rhombohedral GaCr(BO3)2 (R-3, rhombohedral) / HSE06 hybrid DFT / calculated bandgap energy 5.1 eV
ZrCoIn (P-62m) / r2SCAN+rVV10 / bulk elastic modulus 129 GPa
LiBeN (P21/c) / r2SCAN meta-GGA / theoretical density 1.97 g cm⁻³ / E_hull (compound itself excluded from the hull) -84 meV per atom / E_coh 4.39 eV atom⁻¹
orthorhombic Li5Ti7O16 (Pnnm, orthorhombic) / r2SCAN meta-GGA / net spin moment 0.0 μB/atom
orthorhombic Zr3BiN (Cmcm, orthorhombic) / r2SCAN meta-GGA / calculated bandgap energy 0.0 eV
orthorhombic Nb2Pd3Se8 (Pbam, orthorhombic) / G0W0@r2SCAN (with r2SCAN's spin-orbit coupling added) / calculated E_g^dir (G0W0+SOC) 0.99 eV / calculated G0W0+SOC direct–fundamental gap difference 0.09 eV
hexagonal GaAsO2 (P6_3/mmc, hexagonal) / r2SCAN meta-GGA / bulk elastic modulus 164 GPa
orthorhombic Y6AgS4 (Cmcm, orthorhombic) / r2SCAN meta-GGA / bulk elastic modulus 84 GPa
L10 TiGa / DFT-LDA / mean atomic volume 15 Å3/atom
SnO(SO4) (C2/c) / an optimally tuned hybrid (PBE-based) / tuned amount of Fock exchange in the short range 27.1 % / position variance ⟨r²⟩ − ⟨r⟩² of the tuning Wannier function 1.02 Å²
Sc6Mg2O (Fm-3m) / r2SCAN+rVV10 / G 45 GPa / E 110 GPa
tetragonal ordered Cu3Ta0.5Nb0.5S4 (P-4m2, tetragonal), (1 1 0) facet / r2SCAN meta-GGA (remark: may be polar) / surface energy 0.7 J/m²
BaZrN2 (P4/nmm) / derived from a search for surface states (r2SCAN) / semi-local surface gap normalised to the bulk value, E_g,surf/E_g,bulk 90 %
NaGdF4 (P1) / r2SCAN meta-GGA / enthalpy of formation -4.0 eV atom⁻¹; vs experiment: NaGdF4 (alloy, P-6): formation enthalpy -2306 kJ/mol (298 K, oxide melt solution calorimetry)
hexagonal Ho6FeBi2 (P-62m, hexagonal) / r2SCAN+rVV10 / enthalpy of formation -0.5 eV atom⁻¹
hexagonal ordered Sc1.5Al0.5N (P6_3/mmc, hexagonal), (0001) facet / r2SCAN+rVV10 / surface energy 2.0 J/m²